DFT results

Sr5Se2S2Te (Cm, #8) | DFT-r2SCAN | direction-averaged optical dielectric constant 4.675 | n_avg (long-wavelength limit, mean over directions) 2.162
lithium thiogallate (P-4m2, #115) | PET-MAD-S 1.6+D3(BJ) (machine-learned potential) | lowest zone-center optical phonon frequency (negative if imaginary) 121.1 cm^-1
barium orthogermanate (I4/mmm, #139) | rigid-ion Morse (force field) | cell volume per atom 14.6 Å3/atom
ZrHf2SSe5 (P3m1, #156) | DFT-PBEsol (remark: doubtful: the gap is so narrow that the bands may be inverted) | harmonic average of the effective mass of holes over crystal directions 0.247 m_e
PdAuCuIn (P-1) | DFT-r2SCAN | N(E) within ~0.4 eV of EF 0.334 states/eV per atom
CrBr2Cl (P1) | GAM (remark: doubtful) | harmonic average of the effective mass of holes over crystal directions 2.680 m_e
YIn2AlN4 (I-4, #82) | DFT-PBEsol | cell volume per atom 14.6 Å3/atom
Ga3BP4 (R3m, #160) | MACE-MPA-0 (machine-learned potential) (remark: without LO-TO splitting) | ω_max(Γ) 560 cm^-1
SrPd2Sn2 (C2/m) | MACE-MPA-0 (machine-learned potential) | ΔEf -0.72 eV atom⁻¹
iodyl fluoride (Cc, #9), +2% biaxial strain in the (010) plane | PBEsol+D3(BJ) (remark: doubtful: this method may have relaxed the cell to another structure than the given one) | E_strain 2.799 meV per atom | direction-averaged in-plane stress σip (positive for tension) 1.579 GPa
KAgPo (P4/nmm) | DFT-PBEsol | cell volume per atom 31.5 Å3/atom
InAl2BP4 (R3m, #160) | sX-LDA | calculated Eg^dir 0.387 eV
Ac2SeSBr2 (P-4m2, #115), +1.5% biaxial strain in the (001) plane | r2SCAN+D3(BJ) | cell volume per atom 33.1 Å3/atom
ZrTiV10 (C2/m, #12) | DFT-r2SCAN | ΔEf 0.11 eV atom⁻¹
B4P2AsSb (R3m, #160) | DFT-PBEsol (remark: doubtful: the gap is so narrow that the bands may be inverted) | me* 0.31 m_e
ZrTiSe4 (P2/m, #10), -2% uniaxial strain along [010] | r2SCAN+D3(BJ) (remark: without LO-TO splitting) | ω_max(Γ) 295 cm^-1
CaYPt2 (Fm-3m, #225) | DFT-r2SCAN | electron-phonon coupling parameter 0.229 | electron mean free path λ (300 K) 16.57 nm
CsRbV2N4 (F-43m) | DFT-HSE06 | lowest zone-center optical phonon frequency (negative if imaginary) 79.09 cm^-1
GeSi4 (Imma, #74) | DFT-r2SCAN | GH 66.67 GPa | E_VRH 161.2 GPa | Hill-averaged Poisson ratio 0.209 | theoretical Vickers hardness (Hv, empirical model) 10.07 GPa | polycrystalline P-wave velocity 7.797 km s⁻¹ [measured: Si0.8Ge0.2 (alloy, Fd-3m): Young's modulus = 141 GPa (polycrystal, n-type, ball milled, spark plasma sintered, nanoindentation), Poisson's ratio = 0.235 (polycrystal, n-type, ball milled and hot pressed), nanoindentation hardness = 13.7 GPa (polycrystal, n-type, ball milled, spark plasma sintered)]
AuZnGe (F-43m, #216) | SevenNet-l3i5 (machine-learned potential) | GH 2.76 GPa | E_VRH 8.18 GPa | C11 81.92 GPa | C12 79.27 GPa | C44 4.48 GPa | Hill-averaged Poisson ratio 0.483
CoAl5 (Pmmm, #47) | DFT-PBEsol | N(E) within ~0.2 eV of EF 0.449 states/eV per atom | GH 45.26 GPa | E_VRH 119.5 GPa | Hill-averaged Poisson ratio 0.320 | polycrystalline P-wave velocity 6.763 km s⁻¹ | polycrystalline transverse sound velocity 3.478 km s⁻¹
Cu3AgIn (Cm, #8) | DFT-HSE06 | N(E) within ~0.2 eV of EF 0.226 states/eV per atom
strontium nickelate (P63mc, #186) | PBEsol+U | lowest zone-center optical phonon frequency (negative if imaginary) 68.06 cm^-1
VFeF6 (R-3), -2% biaxial strain in the (0001) plane | DFT-PBEsol | lowest zone-center optical phonon frequency (negative if imaginary) 72.82 cm^-1
HGaO2 (R-3m, #166), on the lattice of HAlO2 | GLLB-SC | calculated Eg^dir 7.512 eV [measured: HGaO2 (Pnma): band gap = 4.9 eV (nanostructure, UV-vis absorption)]
K2Li2MgZnTe4 (Cm, #8) | PET-OMat-S+D3(BJ) (machine-learned potential) | GH 14.56 GPa | E_VRH 36.64 GPa | maximum zone-centre phonon frequency ω_max of the modelled cell 354.8 cm^-1 | ΔE_mix vs. P3m1 KLiZnTe2 and P3m1 KLiMgTe2 2.464 meV per atom | Hill-averaged Poisson ratio 0.259 | polycrystalline P-wave velocity 3.374 km s⁻¹
Ba2AgAuSb2 (P-6m2) | DFT-r2SCAN | cell volume per atom 31.6 Å3/atom
Na2HOCl (P4mm) | rVV10 | cell volume per atom 15.4 Å3/atom
KHCl2 (I4/mcm, #140), on the lattice of KHBr2 | DFT-r2SCAN | static εr 21.3
Ti4ZnInO2 (P-6m2, #187) | WC | N(E) within ~0.2 eV of EF 0.699 states/eV per atom
SrMgCu2Hg2 (P-3m1, #164) | DFT-HSE06 | ΔEf -0.26 eV atom⁻¹
B20 ruthenium monosilicide, -3% uniaxial strain along [001] | DFT-r2SCAN | E_strain 8.472 meV per atom | σ_uniaxial (tensile > 0) -7.214 GPa